Computed values

| Compound | Space group | Case | Method | Remark | Result | measured |
|---|---|---|---|---|---|---|
| Ba3As5PN8O6 | P1 | - | DFT (r2SCAN) | - | mean atomic volume 14.6 Å^3/atom | - |
| CoPdNi2In | P3m1 | - | SCAN | - | average DOS within approximately ±0.2 eV of the Fermi level 0.714 states/eV per atom; spin polarization near the Fermi level -51.26 %; max. atomic spin moment ms 2.043 Bohr magnetons | - |
| Ti2Mo2Rh | I4/mmm | - | DFT (r2SCAN) | - | formation enthalpy -0.51 eV per atom | - |
| InAuNiSn | P3m1 | - | hybrid DFT (HSE06) | - | Debye temperature (elastic) 219.9 K | - |
| In5As4Sb | I-4m2 | - | r2SCAN+D3(BJ)-ATM | - | mean atomic volume 29.4 Å^3/atom | - |
| W5TiN6 | P-6m2 | - | rev-vdW-DF2 | - | average DOS within approximately ±0.4 eV of the Fermi level 0.438 states/eV per atom | - |
| Cu2ZnSnS2TeSe | Cm | - | MACE-MPA-0 (machine-learned potential) | - | mean atomic volume 23.4 Å^3/atom | - |
| selenium dioxide | P2_12_12_1 | - | PET-OMAD-S (machine-learned potential) | - | mean atomic volume 14.8 Å^3/atom | SeO2 (P42/mbc): volume 14.65 Å³/atom (173 K, diffraction) |
| HgZn2S2Se | Imm2 | - | DFT (PBEsol) | - | effective mass of electrons 0.08 m₀ | - |
| NaCl-type cesium iodide | - | - | DFT (LDA) | - | speed of sound (shear waves, polycrystal) 1.112 km s⁻¹; Debye temperature (elastic) 99.67 K | CsI (CsCl type, Pm-3m): transverse speed of sound 1.276 km/s (286 K, Hill average of single-crystal elastic constants, ultrasonic pulse); CsI (Pm-3m): Debye temperature 126 K (from the elastic constants, on a single crystal) |
| α-nitrogen | Pa-3 | - | HSE06+D3 | - | calculated energy band gap 9.58 eV | N2 (Pa-3): optical gap 8.5 eV (film, 6 K, VUV absorption) |
| TiFeCoGa | F-43m | fixed TiFeCoAl cell | WC | - | magnetic moment per atom 0.00 Bohr magnetons per atom | - |
| ZrV2C2 | R-3m | - | DFT (r2SCAN) | - | crystallographic density Dx 6.103 g/cm^3; average nearest-neighbour interatomic distance 2.089 Å; unit-cell parameter a 3.064 Å; c 21.80 Å; mean Zr-site bond distance (CN = 6) 2.328 Å | - |
| K2LaYO4 | P2/m | - | BLYP | - | hole effective mass (harmonic mean over directions) 1.228 m₀ | - |
| Na4SeS | P4/mmm | - | DFT (r2SCAN) | - | mixing energy relative to Na2Se and Na2S in the Fm-3m structure 4.032 meV atom⁻¹ | - |
| Ta2Nb2CN | Imm2 | fixed Ta2Mo2CN cell | DFT (r2SCAN) | - | average DOS within approximately ±0.2 eV of the Fermi level 0.707 states/eV per atom; direction-averaged Drude plasma frequency 4.114 eV; ⟨ρλ⟩ (orientational average) 10.57 10⁻¹⁶ Ω m² | - |
| InAl5As3Sb3 | P3m1 | -1% (11-20) biaxial strain | hybrid DFT (HSE06) | - | lowest zone-center optical phonon frequency (negative if imaginary) 34.65 cm-1 | - |
| Sn2AlNbO6 | Pmm2 | - | DFT (r2SCAN) | doubtful | hole effective mass (harmonic mean over directions) 0.480 m₀ | - |
| B2NP | P-4m2 | -2% (001) biaxial strain | DFT (PBEsol) | - | calculated min. direct gap 0.279 eV | - |
| rhombohedral lanthanum ferrite | R-3c | -2.4% (0001) biaxial strain | BEEF-vdW | doubtful | total energy per atom referenced to zero strain 11.04 meV atom⁻¹; mean biaxial stress (tension positive) -6.407 GPa | - |
| K3Rh3Te5Se | Cm | - | hybrid DFT (HSE06) | - | crystallographic density Dx 5.840 g/cm^3; average nearest-neighbour interatomic distance 2.817 Å; unit-cell parameter a 7.000 Å; lattice constant b 12.13 Å; c 8.007 Å; β (conventional cell) 107.0 ° | - |
| TaCoCuAl | Pmm2 | - | DFT (r2SCAN) | - | calculated energy band gap 0.00 eV | - |
| CaIrO3-type magnesium metagermanate | - | +1% (010) biaxial strain | DFT (PBEsol) | - | mean atomic volume 9.3 Å^3/atom | unstrained MgGeO3 (C2/c): volume 10.88 Å³/atom (293 K, diffraction) |
| NbRu3 | I4/mmm | - | DFT (PBEsol) | - | electrical resistivity at 300 K 15.8 μΩ·cm | - |